Computed values

HSE06 hybrid DFT predicts that TaWMo2P4 (Fmm2, orthorhombic) has an enthalpy of formation of -0.75 eV/atom.
HSE06 hybrid DFT gives Z phase (NbCrN) (+4.5% shear strain between [100] and [001]) a DOS near EF (about ±0.2 eV) of 0.302 states/eV per atom, an E(ε) − E(0) of 10.07 meV per atom and a shear stress of 6.527 GPa.
optB86b-vdW gives HfSn2S5Se (Cm, monoclinic) (remark: doubtful: it includes the strain energy of another functional's geometry) an enthalpy of formation of -0.86 eV/atom.
r2SCAN meta-GGA gives Ti2Rh (I4/mmm, tetragonal) (+1% biaxial strain in the (100) plane, other dimensions held) an average distance from each atom to its closest neighbor of 2.692 Å, a shortest Rh nearest-neighbour distance of 2.692 Å and a longest Rh–neighbour distance in the first coordination sphere of 2.692 Å.
HSE06 hybrid DFT gives Ge3Sb2S6 (R3m) (remark: doubtful: it includes the strain energy of another functional's geometry) an enthalpy of formation of -0.12 eV/atom.
HSE06+D3(BJ) gives NbTiMoS6 (P3m1) a calculated band-gap energy of 0.00 eV.
BEEF-vdW predicts that Ti3N (P6322, hexagonal) has an enthalpy of formation of -0.92 eV/atom.
r2SCAN meta-GGA gives Ba2Ca2Au4As3P (Cm) (at 1 GPa) a longest Ca–neighbour distance in the first coordination sphere of 3.257 Å and a volume change of -1.608 %.
SevenNet-l3i5 (machine-learned potential) predicts that MgPt2In (I4/mmm, tetragonal) has a C44 of 54.78 GPa, a Hill-averaged Poisson ratio of 0.379, a longitudinal wave velocity of the polycrystalline aggregate of 3.898 km/s, an aggregate shear-wave velocity VS of 1.719 km/s and a Debye temperature (elastic) of 225.3 K.
DFT (PBEsol) predicts that Al5As2Sb3 (R3m, rhombohedral) has an average electron effective mass of 0.10 m₀.
r2SCAN meta-GGA predicts that KNaTiF6 (P312, trigonal) (+3% biaxial strain in the (10-10) plane, other dimensions held) has an average distance from each atom to its closest neighbor of 2.021 Å, a shortest F nearest-neighbour distance of 1.878 Å and a longest F–neighbour distance in the first coordination sphere of 1.882 Å.
SevenNet-0 (machine-learned potential) gives Ba2MgAl7 (P-4m2, tetragonal) (remark: without LO-TO splitting) an ω_max(Γ) of 266 cm⁻¹.
TPSS gives SrPtGeSi2 (Fmm2, orthorhombic) a DOS near EF (about ±0.4 eV) of 0.307 states/eV per atom.
WC gives Au4AgIn (C2/m, monoclinic) a DOS near EF (about ±0.2 eV) of 0.319 states/eV per atom.
HSE06 hybrid DFT predicts that ScHfNO2 (I212121, orthorhombic) has a V/N of 12.1 Å³/atom.
Experiment gives CuSbTe2 (phase not stated) a thermal conductivity of 1.34 W/(m K). DFT (PBEsol) gives CuSbTe2 (Pnma, orthorhombic) (remark: doubtful) a mean clamped-ion dielectric constant of 26.45, a mean κ_lat (T = 300 K) of 1.015 W/(m·K), an isotropic average of the lattice thermal conductivity tensor at room temperature in the absence of isotopic disorder of 1.018 W/(m·K) and a n_avg (long-wavelength limit, mean over directions) of 5.143.
r2SCAN meta-GGA gives Ba2NF (R-3m, rhombohedral) (+1.6% biaxial strain in the (0001) plane) a calculated band-gap energy of 1.18 eV.
PBEsol+DMFT predicts that MgTi2Sn (P4/mmm, tetragonal) (on the lattice of MgSc2Sn) has a calculated band-gap energy of 0.00 eV.
r2SCAN meta-GGA predicts that TiGeO4 (I-4m2) (-2.4% biaxial strain in the (110) plane) has a strain perpendicular to the (110) plane of 2.503 %.
When CaIr2B2 (Fddd) is measured, the volume is 14.59 Å³/atom (diffraction). r2SCAN meta-GGA predicts that CaIr2B2 (Fddd, orthorhombic) has a V/N of 14.6 Å³/atom.
r2SCAN meta-GGA gives orthorhombic KCN (Pmmn, orthorhombic) (+4.5% shear strain between [001] and [100]) (remark: without LO-TO splitting) an ω_max(Γ) of 2142 cm⁻¹.
DFT (PBEsol) gives MgY2Rh2 (Immm) (at 3 GPa) (remark: without LO-TO splitting) an ω_max(Γ) of 339 cm⁻¹.
DFT (PBEsol) predicts that In2GaAlSe4 (C2) has a lowest zone-centre optic mode frequency (negative when imaginary) of 29.98 cm⁻¹, a mean clamped-ion dielectric constant of 11.23 and a n_avg (long-wavelength limit, mean over directions) of 3.351.
HSE06 hybrid DFT gives Zn6SeTe5 (R3, rhombohedral) a calculated Eg (direct) of 2.042 eV and an orientationally averaged effective hole mass (harmonic average) of 0.298 m₀.